{"formula": "Tl₃Mg₂Nb₃O₁₄", "sg": "R3̄m", "xc": "DFT-r2SCAN", "net magnetic moment [μB per atom]": 0.00}
{"formula": "potassium hexafluoroarsenate(V)", "sg": "R3̄", "xc": "DFT-r2SCAN", "volume [Å³ per atom]": 13.9, "expt.": "volume 14.17 Å³/atom (291 K, diffraction)"}
{"formula": "ZnHfO3", "sg": "R3c", "case": "(01-15) surface", "xc": "DFT-r2SCAN", "surface energy [J/m²]": 1.59}
{"formula": "Ni₆Ru₂Al₇Si₂", "sg": "P3̄m1", "xc": "DFT-r2SCAN", "net magnetic moment [μB per atom]": 0.00}
{"formula": "manganese(II) tantalate", "sg": "P4₂/mnm", "xc": "r2SCANh", "largest atomic moment [μB]": 4.19, "magnetisation [T]": 0.00, "lead of parallel spins over the best other order [meV per magnetic atom]": -5}
{"formula": "ordered Hf₀.₅Zr₀.₅CoAl₄Sb₂", "sg": "I4/mmm", "xc": "DFT-r2SCAN", "volume [Å³ per atom]": 20.2}
{"formula": "Ag₂BiO₄", "sg": "I4₁/a", "xc": "DFT-HSE06", "net magnetic moment [μB per atom]": 0.14}
{"formula": "(21̄1̄3) Na₈Ta₉N₁₈ surface", "sg": "P3̄1m", "xc": "DFT-r2SCAN", "work function [eV]": 4.35}
{"formula": "ordered W₀.₇₅Mo₀.₂₅S₂", "sg": "P6̄m2", "xc": "r2SCAN+D4", "bulk modulus [GPa]": 57}
{"formula": "MoB₂O₆", "sg": "P2/c", "xc": "DFT-r2SCAN", "volume [Å³ per atom]": 11.6}
{"formula": "Ba₂CuO(PO₄)", "sg": "Pbcm", "xc": "DFT-r2SCAN", "net magnetic moment [μB per atom]": 0.00}
{"formula": "CaCuBi", "sg": "P63/mmc", "xc": "r2SCAN+rVV10", "bulk modulus [GPa]": 53}
{"formula": "Co₃B₄", "sg": "Immm", "xc": "DFT-r2SCAN", "largest atomic moment [μB]": 1.49, "magnetisation [T]": 0.14, "size of the spin polarisation at Fermi level [%]": 19, "lead of parallel spins over the best other order [meV per magnetic atom]": -86}
{"formula": "LiCaLaWO₆", "sg": "P2₁", "xc": "r2SCAN+U, scaled to measurement", "energy of Mn²⁺'s emission from r2SCAN+U [eV]": 1.97}
{"formula": "Li₂BeGeS₄", "sg": "I4̄", "xc": "DFT-r2SCAN", "electrons' distance to the next band at their edge [eV]": 1.00, "holes' least distance to the next band, among the states near their edge [eV]": 0.19, "hole mass in the lightest direction [mₑ]": 0.68, "hole mass in the heaviest direction [mₑ]": 1.02, "distance from the holes' edge to the other spin's [eV]": 0.00, "holes' distance to the next band at their edge [eV]": 0.25}
{"formula": "(011̄2) Ra₃Mo₂O₉ surface", "sg": "R3̄c", "case": "against: GaAs", "xc": "r2SCAN+U", "semilocal ionisation energy [eV]": 5.93, "semilocal electron affinity [eV]": 2.77}